{"compound": "HfPa15N16", "space_group": "No. 229", "method": "r2SCAN", "heat of formation [eV atom⁻¹]": -1.79}
{"compound": "CrLi4O5", "space_group": "No. 2", "method": "r2SCAN+rVV10", "volume [Å^3/atom]": 8.2}
{"compound": "Rh4GdSr", "space_group": "No. 216", "system": "(311) facet", "method": "r2SCAN", "specific surface energy [J m⁻²]": 1.54}
{"compound": "ZrBi2O5", "space_group": "No. 62", "system": "interstitial P atom", "method": "r2SCAN, against HSE06's band edges", "donor depth below Ec [eV]": 0.21, "acceptor level position above Ev [eV]": 2.19, "energy separation between the deepest defect level and the nearest band edge [eV]": 0.21}
{"compound": "MoTaCa2O6", "space_group": "No. 14", "method": "HSE06", "calculated bandgap [eV]": 2.18}
{"compound": "BaSiO3", "space_group": "No. 19", "lab value": "density 4.4 g/cm³", "method": "r2SCAN", "density ρ [g cm⁻³]": 4.41, "energy relative to competing phases [meV per atom]": 15, "E_coh [eV atom⁻¹]": 6.27}
{"compound": "c-In2O3", "method": "the Wannier-Mott model (on r2SCAN's masses and permittivity)", "remark": "by the Wannier-Mott model", "calculated Eb of the optical-gap exciton [eV]": 0.14}
{"compound": "CsCl-type InY", "system": "(321) facet", "method": "r2SCAN", "vacuum work function [eV]": 3.42}
{"compound": "Cd2ZnTe2Se", "space_group": "Cmc21", "system": "interstitial H", "method": "r2SCAN+rVV10", "remark": "may include the filling of a band", "binding energy of a single interstitial H atom [eV]": -2.27}
{"compound": "LaCuSb2", "space_group": "P4/nmm", "system": "(112) surface", "method": "r2SCAN+rVV10", "specific surface energy [J m⁻²]": 1.00}
{"compound": "Sn15NiTe16", "space_group": "No. 160", "method": "r2SCAN+rVV10", "remark": "the magnetic order is undecided", "largest site-resolved magnetic moment [Bohr magnetons]": 1.24, "μ0M [T]": 0.00, "unsigned degree of spin polarisation at EF [%]": 0.00, "energy of the lowest non-ferromagnetic order relative to the ferromagnetic state [meV per magnetic atom]": -2}
{"compound": "SnSb2Te4", "space_group": "No. 160", "method": "r2SCAN+rVV10", "net magnetic moment μ [μB per atom]": 0.00}
{"compound": "Nb5Si3", "space_group": "No. 140", "lab value": "volume 15.91 Å³/atom (diffraction)", "method": "r2SCAN+rVV10", "volume [Å^3/atom]": 16.0}
{"compound": "V3Ca5O12", "space_group": "No. 62", "method": "r2SCAN", "remark": "the magnetic order is undecided", "largest site-resolved magnetic moment [Bohr magnetons]": 0.35, "μ0M [T]": 0.04, "unsigned degree of spin polarisation at EF [%]": 100, "energy of the lowest non-ferromagnetic order relative to the ferromagnetic state [meV per magnetic atom]": 0.0}
{"compound": "Rh8YLuB8", "space_group": "No. 115", "system": "(001) facet", "method": "r2SCAN", "remark": "on (001), nearest to Rh and Y", "energy of dissociatively adsorbed CH4 with adjacent fragments, using the r²SCAN functional [eV]": 0.38}
{"compound": "ordered CuGaTe0.5S1.5", "space_group": "No. 5", "method": "r2SCAN", "heat of formation [eV atom⁻¹]": -0.58}
{"compound": "In2Hf6N", "space_group": "No. 225", "system": "(111) facet", "method": "r2SCAN", "remark": "on (111), next to Hf", "kinetic barrier to dissociation of surface-bound H2 with the r2SCAN meta-GGA [eV]": 0.02, "energy of the H2 dissociation transition state with the r2SCAN functional [eV]": -0.53, "energy of dissociatively adsorbed H2 with adjacent fragments, using the r²SCAN functional [eV]": -2.56}
{"compound": "BeHfTe", "space_group": "P4/nmm", "method": "r2SCAN", "net magnetic moment μ [μB per atom]": 0.00}
{"compound": "AlCoMn2", "space_group": "No. 216", "system": "neutral Co vacancy", "method": "r2SCAN", "net moment change per monovacancy (ΔM_vac) [Bohr magnetons]": -2.75}
{"compound": "SnAg5Mg2", "space_group": "No. 123", "method": "r2SCAN+rVV10", "volume [Å^3/atom]": 18.0}
{"compound": "CdCN2", "space_group": "No. 122", "method": "r2SCAN+rVV10", "density ρ [g cm⁻³]": 3.94, "energy relative to competing phases [meV per atom]": 82, "E_coh [eV atom⁻¹]": 4.62}
{"compound": "MnGe2", "space_group": "I4/mcm", "method": "r2SCAN", "density ρ [g cm⁻³]": 7.29, "energy relative to competing phases [meV per atom]": 172, "E_coh [eV atom⁻¹]": 3.59, "DOS(EF) [per eV per atom]": 0.46}
{"compound": "PdTeSe", "space_group": "No. 164", "method": "optB86b-vdW", "volume [Å^3/atom]": 22.3}
{"compound": "Sc3Pa", "space_group": "No. 187", "method": "r2SCAN", "largest site-resolved magnetic moment [Bohr magnetons]": 0.46, "μ0M [T]": 0.14, "unsigned degree of spin polarisation at EF [%]": 7, "energy of the lowest non-ferromagnetic order relative to the ferromagnetic state [meV per magnetic atom]": 4}